MACE-MPA-0 (machine-learned potential) run on cubic Y1 Zn2 in Fd-3m, cubic finished: formation enthalpy = -0.35 eV/atom; vs observed: Y1 Zn2 (Imma): formation enthalpy = -143.8 kJ/mol (powder, 298 K, zinc vapour pressure by dew point)
HSE06 run on monoclinic Al2 As6 B1 Ga1 In2 in Cm, monoclinic finished: formation enthalpy = -0.29 eV/atom
GGA-PBEsol run on tetragonal Al4 Cu1 Ir3 in P4/mmm, tetragonal finished: formation enthalpy = -0.76 eV/atom
r2SCAN+D3(BJ) run on monoclinic B1 Ga1 P2 in Cm, monoclinic (remark: doubtful: it includes the strain energy of another functional's geometry) finished: formation enthalpy = -0.25 eV/atom
GGA-PBEsol run on orthorhombic K2 Pt1 S2 in Cmc2_1, orthorhombic finished: formation enthalpy = -0.96 eV/atom
LDA run on orthorhombic Au1 Ba4 Cu1 P4 Pd2 in Imm2, orthorhombic (remark: doubtful: it includes the strain energy of another functional's geometry) finished: formation enthalpy = -0.92 eV/atom
GGA-PBEsol run on tetragonal Ca1 Ge2 Ru2 in I4/mmm, tetragonal finished: formation enthalpy = -0.51 eV/atom
GGA-PBEsol run on AcZn2PAs4 in I-42m finished: formation enthalpy = -0.37 eV/atom
GGA-PBEsol run on orthorhombic Ge1 O3 Zn1 in Amm2, orthorhombic finished: formation enthalpy = -1.58 eV/atom
LAK run on rhombohedral Ba1 O6 Sc2 Sn1 in R3, rhombohedral (remark: doubtful: it includes the strain energy of another functional's geometry) finished: formation enthalpy = -3.11 eV/atom
GGA-PBEsol run on rhombohedral As1 In1 Se1 Zn1 in R3m, rhombohedral finished: formation enthalpy = -0.38 eV/atom
r²SCAN run on monoclinic Br3 Cl3 K2 Te1 in Cm, monoclinic finished: formation enthalpy = -1.36 eV/atom
GGA-PBEsol run on tetragonal Au2 Ir1 Ru1 in I-4m2, tetragonal finished: formation enthalpy = 0.41 eV/atom
MACE-MPA-0 (machine-learned potential) run on orthorhombic Ba1 Mg1 O6 Pt2 in Amm2, orthorhombic finished: formation enthalpy = -1.43 eV/atom
r²SCAN run on trigonal Cd2 Se1 Te2 Zn1 in P3m1, trigonal finished: formation enthalpy = -0.62 eV/atom
optB88-vdW run on trigonal Bi1 Cu1 In2 Sn1 in P3m1, trigonal finished: formation enthalpy = 0.11 eV/atom
MACE-MPA-0 (machine-learned potential) run on cubic Al1 N3 Zr4 in Pm-3m, cubic finished: formation enthalpy = -0.84 eV/atom
GGA-PBEsol run on Hf3ZrV4Sn4 in Amm2 finished: formation enthalpy = -0.26 eV/atom
HSE06 run on trigonal Au2 Cu9 Pd1 in P-3m1, trigonal finished: formation enthalpy = -0.11 eV/atom
GGA-PBEsol run on tetragonal Mg2 Pd1 Pt1 in P4/mmm, tetragonal finished: formation enthalpy = -0.76 eV/atom
r2SCAN+D3(BJ) run on monoclinic Hg3 Se4 Te2 Zn3 in Cm, monoclinic finished: formation enthalpy = -0.43 eV/atom
PET-MAD-S 1.6+D3(BJ) (machine-learned potential) run on monoclinic Cl1 F2 Rb1 in C2/m, monoclinic finished: formation enthalpy = -1.86 eV/atom
GGA-PBEsol run on tetragonal Ru2 Ta2 W1 in I4mm, tetragonal finished: formation enthalpy = -0.07 eV/atom
GGA-PBEsol run on monoclinic I3 P1 Zn3 in Pm, monoclinic finished: formation enthalpy = -0.56 eV/atom
HSE06 run on monoclinic Mg4 S2 Se1 Te1 in C2/m, monoclinic finished: formation enthalpy = -1.33 eV/atom
SevenNet-0 (machine-learned potential) run on rhombohedral Ca1 S3 Sn1 in R-3c, rhombohedral finished: formation enthalpy = -0.90 eV/atom
GGA-PBEsol run on monoclinic Cs3 F4 Fr3 H2 in C2/m, monoclinic finished: formation enthalpy = -1.79 eV/atom
MACE-MPA-0 (machine-learned potential) run on rhombohedral Ag2 Cl6 In1 Na1 in R3, rhombohedral finished: formation enthalpy = -1.10 eV/atom
optB88-vdW run on tetragonal Ge1 Nb4 Si3 Te4 in I-42m, tetragonal finished: formation enthalpy = -0.42 eV/atom
LDA run on tetragonal Al1 Cu2 Se4 Tl1 in I-42m, tetragonal finished: formation enthalpy = -0.40 eV/atom
r²SCAN run on In5NAs4 in Imm2 finished: formation enthalpy = -0.24 eV/atom
RPA@r2SCAN run on cubic Ru1 Sb1 Ta1 in F-43m, cubic finished: formation enthalpy = -0.43 eV/atom